Formula; Symmetry; Case; expt.; Method; Remark; Result
monoclinic Na₅Cr₃F₁₄; P2₁/c, No. 14; -; -; r²SCAN+U; -; "shear modulus G 29 GPa; modulus of elasticity 71 GPa"
Ni2SiO4; Fd-3m; -; highest zone-centre phonon = 848 cm⁻¹ (Raman); HSE06 hybrid DFT; -; "highest zone-centre vibrational wavenumber from HSE06, excluding the LO shift 845 cm^-1; Raman scattering efficiency of the strongest peak above 50 cm⁻¹ (HSE06) 20.3 10⁻⁹ per cm and steradian; total Raman scattering efficiency above 50 cm⁻¹ (HSE06, LO modes excluded) 27.0 10⁻⁹ per cm and steradian; area of the most intense Raman band as a percentage of the total spectral area (HSE06) 75 %; HSE06 Raman shift of the most intense line 845 cm^-1"
orthorhombic YNiGe₂; Cmcm, No. 63; -; -; r²SCAN+rVV10; -; net magnetic moment μ 0.00 μB per atom
tetragonal ordered Mg₀.₂₅Cd₀.₂₅Zn₀.₅Te; I-42m, No. 121; -; -; r2SCAN meta-GGA; -; "shear modulus G 18 GPa; modulus of elasticity 48 GPa"
cubic Laves phase CaPt₂; -; -; -; the Boltzmann equation for a metal (r²SCAN, scaled by Ziman's formula, with PBEsol's spin-orbit correction); -; Ziman resistivity ρ_e-ph at T = 77 K (r²SCAN plus SOC correction, if any) 6.17 μΩ cm
Ca3Al3NbSi2O14; P321; -; -; G0W0 from r²SCAN; -; "G₀W₀ valence-band complexity factor 6.2; hole mass m_h at the G_0W_0 level (min. over directions) 0.98 m₀; G₀W₀ quasiparticle hole mass in the direction of largest mass 11.45 m₀; assured hole complexity factor (G0W0) 1.6; assured hole density-of-states effective mass (G0W0) 5.09 m₀"
tetragonal MgGa₂SiN₄; I-42m, No. 121; -; -; ensemble Monte Carlo (on r²SCAN's valleys corrected by HSE06); -; "percentage fall in electron velocity from its maximum on doubling the field 19 %; peak drift velocity v_p of electrons 2.55 10⁷ cm/s; applied field needed to bring electrons to 90% of their highest drift velocity 210 kV/cm; MC-simulated electron mobility μ_n along the applied field 890 cm² V⁻¹ s⁻¹; electron ⟨E⟩ at 300 kV/cm 0.303 eV; electron v_avg from x = 0 to 50 nm under an applied field of 300 kV/cm 2.51 10⁷ cm/s"
tetragonal Zr₂SbO₂; I4/mmm, No. 139; -; -; r2SCAN meta-GGA; -; "shear modulus G 75 GPa; modulus of elasticity 195 GPa"
Zn2GeS4; I-4; -; -; HSE06 hybrid DFT; -; "calculated smallest valence-to-conduction band separation at the same k-point 3.11 eV; calculated energy gap including spin-orbit interaction 3.08 eV"
rhombohedral CaGeF₆; R-3, No. 148; -; -; a thermal average over PBEsol's bands (fitted to HSE06's, with spin-orbit coupling); -; HSE06 hole conductivity mass m*_cond 40.079 m₀
rhombohedral Bi2Se3; R-3m; -; -; r²SCAN+rVV10 with the gap of HSE06, with independent particles; -; "optical constant k of the film at 193 nm 1.49; 193 nm refractive index (RI) of the film 0.77"
monoclinic TlIn₅S₇; P2₁/m, No. 11; -; -; phonons at Γ and the response to a field (r²SCAN+rVV10); -; "static relative permittivity supplied to AMSET 25.0; effective polar optical phonon energy ħω_po 25 meV"
trigonal HgNb₆Te₈; P-3, No. 147; -; -; r²SCAN+rVV10, for the best-conducting or the mean polarisation; above a zero of ε1 at 0.68 eV that is too damped to count; energy of the lowest-lying plasmon mode for the most conducting or the mean polarization 18.60 eV
tetragonal Ag₂CuSbS₄; I-42m, No. 121; temperature: 300; -; HSE06 hybrid DFT; -; lattice thermal conductivity along the c axis at 300 K (BTE, HSE06) 0.95 W m-1 K-1
tetragonal ZrTaC₂; P4/mmm, No. 123; -; -; r2SCAN meta-GGA; -; "shear modulus G 209 GPa; modulus of elasticity 504 GPa"
trigonal CaGe₂; P-3m1, No. 164; -; -; G0W0 from r²SCAN; -; "G0W0 electron lifetime at 2 eV 12.3 fs; inelastic mean free path (IMFP) of 2 eV electrons from G₀W₀ 5.6 nm; inelastic mean free path (IMFP) of 5 eV electrons from G₀W₀ 1.1 nm; τ_h at 2 eV (G₀W₀) 12.5 fs; G0W0 hole inelastic mean free path at 2 eV 7.4 nm"